DFT results

VNi5 (C2/m, monoclinic) by OFR2 (remark: doubtful: it includes the strain energy of another functional's geometry) -> heat of formation -0.17 eV/atom
TaS2 (Cm, monoclinic) by r2SCAN+D3(BJ) -> average volume per atom 19.4 Å3/atom [measured: TaS2 (Fmm2): volume 35.06 Å³/atom (diffraction)]
cubic ZrN, strained +6.75% in shear between [001] and [110] by rVV10 (remark: doubtful) -> strain-induced change in total energy 18.41 meV/atom
TiSnTeSSe2 (P1) by MS2 -> calculated energy gap 0.58 eV
InGa6P7 (Imm2, orthorhombic) by DFT-r2SCAN -> heat of formation -0.49 eV/atom
AgF3 (R-3c) by HSE12 (remark: doubtful) -> average volume per atom 16.6 Å3/atom
LuNbO4 (P21/c) by DFT-PBEsol -> incompressibility 189 GPa
Ni3Ag2Bi (P-6m2, hexagonal) by DFT-HSE06 -> calculated energy gap 0.00 eV
NiSiS3 (C2/m, monoclinic), same cell size and shape as PdSiS3 by rVV10 (remark: without LO-TO splitting) -> highest optical phonon frequency at Γ 532 1/cm
ZrAuGe2 (P4/mmm) by LAK -> average DOS within approximately ±0.2 eV of the Fermi level 0.381 states/eV per atom
BeZn4S5 (I-4m2, tetragonal) by DFT-PBEsol -> static dielectric constant 8.8
Hg4Zn2S3Se3 (P3m1, trigonal) by DFT (LDA) (remark: without LO-TO splitting) -> highest optical phonon frequency at Γ 327 1/cm